First-principles data

Pb4 S1 Se2 Te1 (P4/mmm, #123) (under biaxial strain of -0.5% in the (001) plane) was studied in LDA (remark: without LO-TO splitting), where its top optical phonon equals 183 cm-1. Within r²SCAN, Al2 N4 Sn1 Zn1 (I-4, #82) (remark: without LO-TO splitting) is found to have a top optical phonon of 714 cm-1. Ag1 Hf1 In1 (P6_3/mmc, #194) was studied in MACE-MPA-0 (machine-learned potential) (remark: without LO-TO splitting), where its top optical phonon equals 180 cm-1. Within r²SCAN, Mo3WN4 (P-6m2) (remark: without LO-TO splitting) is found to have a top optical phonon of 596 cm-1. Within r²SCAN, NiCu2 (P-3m1) (+1.5% uniaxial strain along [11-20]) (remark: without LO-TO splitting) is found to have a top optical phonon of 262 cm-1. Al3 Mn1 Rh2 (P4/mmm, #123) (under biaxial strain of -1.5% in the (001) plane) was studied in r²SCAN (remark: without LO-TO splitting), where its top optical phonon equals 392 cm-1. Within PBEsol, RuB (ruthenium monoboride) (P-6m2, #187) (under biaxial strain of +1% in the (10-10) plane) (remark: without LO-TO splitting) is found to have a top optical phonon of 540 cm-1. Li1 Ni2 P2 (I4/mmm, #139) was studied in r²SCAN (remark: without LO-TO splitting), where its top optical phonon equals 488 cm-1. Within PBEsol, Li2O (Fm-3m) (+3% uniaxial strain along [001]) (remark: without LO-TO splitting) is found to have a top optical phonon of 536 cm-1. In the lab, unstrained Li2O (antifluorite, Fm-3m) shows a highest zone-centre phonon of 520 cm⁻¹ (powder, Raman spectroscopy). Al3 Co2 Pd1 (P4/mmm, #123) was studied in r²SCAN (remark: without LO-TO splitting), where its top optical phonon equals 397 cm-1. Si1 Sn1 (P6_3mc, #186) (-1.5% biaxial strain in (0001), no Poisson relaxation) was studied in GFN1-xTB (tight binding) (remark: without LO-TO splitting), where its top optical phonon equals 372 cm-1. Hf1 N1 S1 Ti1 (P6_3mc, #186) was studied in PBEsol (remark: without LO-TO splitting), where its top optical phonon equals 567 cm-1.